compound, symmetry, case, method, remark, result, experiment
hexagonal close-packed iridium, -, "+2% biaxial strain in (0001), no Poisson relaxation", LAK, doubtful, mean magnitude of the group velocity on the Fermi surface 4.797 10⁵ m/s, -
NiAg, R-3m, -, MS2, -, mean magnitude of the group velocity on the Fermi surface 3.200 10⁵ m/s, -
half-Heusler ErNiSb, F-43m, (001) in-plane biaxial strain of -0.75%, PBEsol, -, mean magnitude of the group velocity on the Fermi surface 0.520 10⁵ m/s; spin polarisation in the vicinity of the Fermi level -92.55 %; maximum spin magnetic moment on a single atom 2.632 μB; mean in-plane stress (negative in compression) -1.589 GPa, -
MoC, P63/mmc, -, PBE, doubtful, mean magnitude of the group velocity on the Fermi surface 3.589 10⁵ m/s, -
CsCl-type AgCd, -, -, r²SCAN+rVV10, doubtful, mean magnitude of the group velocity on the Fermi surface 15.14 10⁵ m/s, -
hafnium nitride, P63/mmc, uniaxial [0001] strain of +0.8%, r2SCAN, doubtful, mean magnitude of the group velocity on the Fermi surface 6.819 10⁵ m/s, -
InAl2, I4/mmm, -, PBEsol, doubtful, mean magnitude of the group velocity on the Fermi surface 11.46 10⁵ m/s, -
hcp Mg, P63/mmc, -3.6% biaxial strain in the (11-20) plane, LDA, doubtful, mean magnitude of the group velocity on the Fermi surface 9.771 10⁵ m/s, -
Heusler FeCo2In, Fm-3m, -, PBEsol, -, mean magnitude of the group velocity on the Fermi surface 5.653 10⁵ m/s; maximum spin magnetic moment on a single atom 2.793 μB, -
manganese telluride, P63/mmc, -, PBEsol, -, mean magnitude of the group velocity on the Fermi surface 3.128 10⁵ m/s; shear modulus (VRH average) 27.90 GPa; E_VRH 67.40 GPa; maximum spin magnetic moment on a single atom 3.575 μB; polycrystalline longitudinal elastic wave velocity v_l 3.248 km/s; transverse elastic wave velocity in the polycrystal 1.972 km/s, "ordered moment 4.62 μB (for Mn, at 2 K, by neutron diffraction, on a single crystal); MnTe (F-43m): Young's modulus 34 GPa (film, nanoindentation on the); MnTe (hexagonal, P63/mmc): longitudinal speed of sound 3.42 km/s (82 K, in 40 kOe magnetic field), transverse speed of sound 1.83 km/s (81 K, in 40 kOe magnetic field)"
Al2Sn, I4/mmm, on the lattice of Al2Pb, PBE+D3(BJ), -, mean magnitude of the group velocity on the Fermi surface 12.04 10⁵ m/s, -
HfZrN2, P-6m2, uniaxial [1-100] strain of +0.5%, optB86b-vdW, doubtful, mean magnitude of the group velocity on the Fermi surface 4.623 10⁵ m/s, -